DFT results

lead orthogermanate (Pb₂GeO₄) (I4/mmm) by MACE-MPA-0 (machine-learned potential) (remark: doubtful: the cell is unstable against strain in DFT) -> elastic stiffness coefficient c11 159.7 GPa, elastic stiffness coefficient c12 71.38 GPa, elastic stiffness coefficient c13 67.99 GPa, elastic stiffness coefficient c33 129.7 GPa, elastic stiffness coefficient c44 -38.06 GPa
Ag12In3Sn (Im-3m) by PET-OMAD-S (machine-learned potential) -> bulk modulus B0 98 GPa
hexagonal titanium diboride, +1.12% shear, axes [1-100] and [11-20] by r2SCAN -> mean NN distance 1.949 angstrom, distance from titanium to the closest atom in its first coordination shell 2.369 angstrom, distance from titanium to the furthest atom in its first coordination sphere 2.383 angstrom
AgBaScSe₃ (P2₁/m), biaxially strained by -1.6% in the (001) plane by PBEsol -> me* 0.47 m₀
CdPb₂S₅Sn₂ (R-3m), biaxially strained by +1% in the (0001) plane by HSE06 -> volume per atom 24.7 Å³ per atom
rock-salt VN (Fm-3m), at 4 GPa by GFN1-xTB (tight binding) -> volume per atom 8.1 Å³ per atom [experiment: VN (Fm-3m) at ambient pressure: volume = 8.77 Å³/atom (diffraction)]
Pd₂Si₂U (I4/mmm), (001) in-plane biaxial strain of +3.6%, no out-of-plane cell relaxation by PBEsol (remark: doubtful: the result may have an error that comes from the set-up or the analysis) -> highest spin moment of any atom 2.036 μB [experiment: unstrained Pd2Si2U (ThCr2Si2 type, I4/mmm): ordered moment = 2 μB (for U)]
FeHfNi₆ (P4/mmm) by PBEsol+SOC -> magnetic moment 0.57 μ_B/atom
GdIn2 (P6/mmm) by SCAN+rVV10 -> formation energy -0.59 eV per atom
C₂CrMo₃N₂ (P3m1) by HISS+SOC -> calculated band gap 0.00 eV
BiMgPSr₂ (P4/mmm) by AM05 -> volume per atom 32.4 Å³ per atom
BaCuTe₂ (P4/nmm) by r2SCAN -> volume per atom 31.1 Å³ per atom
CdO₃Sr₂ (I4/mmm) by vdW-DF-C09 -> calculated band gap 1.49 eV
Mo2NbTe6 (C2/m), on the lattice of Mo2VTe6 by rev-vdW-DF2 -> density of states within about 0.2 eV of the Fermi energy 0.678 states/eV per atom, spin polarization near the Fermi level 11.29 %, highest spin moment of any atom 0.145 μB
L12 Co₃Nb by r2SCAN -> density of states within about 0.2 eV of the Fermi energy 0.769 states/eV per atom, mean Fermi velocity ⟨vF⟩ 2.947 10⁵ m/s
Al₂IrNi₃Ti₆ (P3m1) by PBEsol -> formation energy -0.37 eV per atom